First-principles data

formula, symmetry, theory, bulk modulus K [GPa], measured
tetragonal BaSrZr2O6, I-42m, rigid-ion Morse (force field), 158, -
monoclinic Sc2AlGaN4, Cm, PET-MAD-S 1.6 (machine-learned potential), 210, -
trigonal In2GaAsSb2, P3m1, PET-MAD-S 1.6 (machine-learned potential), 48, -
CdZnSnGeO6, R3, MACE-MPA-0 (machine-learned potential), 91, -
orthorhombic Pd2GeSi, Pmc21, PET-OMat-S (machine-learned potential), 133, -
monoclinic In2AlPAs2, Cm, PET-OMAD-S+D3(BJ) (machine-learned potential), 67, -
orthorhombic ZnIn2Te2Se2, Fmm2, PET-OMat-S (machine-learned potential), 27, -
rhombohedral In4GaAs2Sb3, R3m, MACE-MPA-0 (machine-learned potential), 45, -
monoclinic GeSn3Si2N8, Pm, PET-OMAD-S (machine-learned potential), 147, -
cubic IrPd3, Pm-3m, GGA-PBEsol, 250, -
tetragonal Li2BrCl, P4/mmm, r²SCAN, 32, -
rhombohedral ScGaAlInO6, R3, MACE-MPA-0 (machine-learned potential), 185, -
L12 Cu3Ag, -, GGA-PBEsol, 151, -
BaSrCa8, P4/m, PET-OMat-S (machine-learned potential), 14, -
triclinic In3AlGa2P5As, P1, PET-OMAD-S (machine-learned potential), 69, -
monoclinic Gd2LuScO6, P21/c, SevenNet-l3i5 (machine-learned potential), 152, -
InGaSeTe, R3m, LDA, 29, -
CoIr3Ga12, Amm2, MACE-MPA-0 (machine-learned potential), 112, -
TiNbN2, P-6m2, SevenNet-0 (machine-learned potential), 320, -
rhombohedral Zn2SnGeO6, R3, SevenNet-0 (machine-learned potential), 146, -
rhombohedral ScAl2InO6, R3, MACE-MPA-0+D3(BJ) (machine-learned potential), 197, -
hexagonal ThAl3, P63/mmc, MACE-MPA-0 (machine-learned potential), 98, -
orthorhombic Ga2AlAsNP, C2221, PET-OMAD-S (machine-learned potential), 98, -
rock-salt ScN, Fm-3m, PET-OMAD-S (machine-learned potential), 192, "bulk modulus 221 GPa (powder, synchrotron XRD in a diamond anvil cell to 53.9 GPa)"
orthorhombic PtPdSi2, Pmc21, PET-OMAD-S (machine-learned potential), 171, -
monoclinic HgZnS2, P2, PET-OMAD-S+D3(BJ) (machine-learned potential), 76, -
Cd4ZnHgTe6, Pm, Stillinger-Weber (force field), 44, -
tetragonal AlBP2, P-4m2, SevenNet-l3i5 (machine-learned potential), 139, -
rhombohedral Fe3Cu3Al2, R-3m, EAM (force field), 129, -
monoclinic SnSiGe2O8, P2/m, GGA-PBE, 209, -
tetragonal Cs2HI, P4/mbm, PET-MAD-S 1.6+D3(BJ) (machine-learned potential), 11, -
trigonal Hf3ZrP4I4, P3m1, PBE+D3(BJ), 33, -